Simulation summary

DFT (PBEsol) run on Rb2ZrCl4Br2 (I4/mmm) finished: static dielectric constant = 11
DFT (PBEsol) run on Bi2Ag3K3 (#166) (remark: doubtful) finished: static dielectric constant = 16
DFT (PBEsol) run on CdZn4S3Te2 (Imm2) (remark: doubtful) finished: static dielectric constant = 11
DFT (PBEsol) run on Cs2ThPbSeS3 (Pm) finished: static dielectric constant = 18
GAM run on SrO2 (Cmcm), -1% uniaxial strain along [100] finished: static dielectric constant = 7
DFT (PBEsol) run on Al3GaScAs5 (#44) (remark: doubtful) finished: static dielectric constant = 13
DFT (PBEsol) run on Ga2CdSe2Te2 (#5) (remark: doubtful) finished: static dielectric constant = 12
DFT (r2SCAN) run on coesite (SiO2) (#15), +0.5% isotropic strain within the (010) plane finished: static dielectric constant = 5; vs lab value: unstrained SiO2 (phase not stated): static permittivity 4 (298 K)
DFT (PBEsol) run on HfMgN2 (#122) finished: static dielectric constant = 10
DFT (PBEsol) run on AsSAt (#11) (remark: doubtful) finished: static dielectric constant = 99
DFT (PBEsol) run on Cd2MgS3 (#164), +4.5% isotropic strain within the (0001) plane finished: static dielectric constant = 35
DFT (PBEsol) run on BeZn4SeTe4 (R3m) (remark: doubtful) finished: static dielectric constant = 11
DFT (r2SCAN) run on Cd2Zn3Se5 (I-4m2) finished: static dielectric constant = 10
DFT (r2SCAN) run on α-Li2O, +2.4% (110) biaxial strain, out-of-plane dimension fixed finished: static dielectric constant = 8; vs lab value: Li2O (Fm-3m): static permittivity 8.06 (by infrared reflectivity, on a single crystal)
DFT (PBEsol) run on KLiPdCl6 (P312), -2.4% biaxial strain in the (11-20) plane, other dimensions held finished: static dielectric constant = 6
DFT (PBEsol) run on Ag2ScNaCl6 (#146), +0.75% isotropic strain within the (0001) plane finished: static dielectric constant = 10
DFT (r2SCAN) run on Al3CuP2Se2 (#115), +2% (001) biaxial strain, out-of-plane dimension fixed (remark: doubtful) finished: static dielectric constant = 9
DFT (r2SCAN) run on InAgCsFrCl6 (#216) finished: static dielectric constant = 8
DFT (PBEsol) run on Na3LiSr2O4 (Cm) finished: static dielectric constant = 13
DFT (r2SCAN) run on PbTi2SnO6 (Amm2), +3.6% biaxial strain in the (001) plane finished: static dielectric constant = 75
DFT (r2SCAN) run on Y2MgF8 (#12), +3% strain along [010], no Poisson relaxation finished: static dielectric constant = 9
DFT (PBEsol) run on AlCd2LiO4 (#121), fixed LiZn2AlO4 cell finished: static dielectric constant = 7
r2SCAN+D4 run on Ca2OBrI (C2/m) finished: static dielectric constant = 7
r2SCAN+D3(BJ) run on Cs2TeO4 (#139), fixed Rb2TeO4 cell finished: static dielectric constant = 14
DFT (r2SCAN) run on ordered NaInSe0.5Te1.5 (#5) finished: static dielectric constant = 8
DFT (r2SCAN) run on AlSbO4 (P3121) finished: static dielectric constant = 6; vs lab value: AlSbO4 (P42/mnm): static permittivity 6.3 (ceramic, at 4 GHz)
DFT (PBEsol) run on W2YNaO8 (#82) finished: static dielectric constant = 13
DFT (r2SCAN) run on AlAgRb2Br6 (#225) finished: static dielectric constant = 11
DFT (r2SCAN) run on Au2SiS3 (#36) finished: static dielectric constant = 7
r2SCAN+D3(BJ) run on NbLaBa2O6 (#12) finished: static dielectric constant = 44; vs lab value: static permittivity 45 (Hakki-Coleman resonator)
DFT (r2SCAN) run on Ca4Mg4SeSTe6 (Pm) finished: static dielectric constant = 9
DFT (PBEsol) run on PdCs2Br4 (#139) finished: static dielectric constant = 5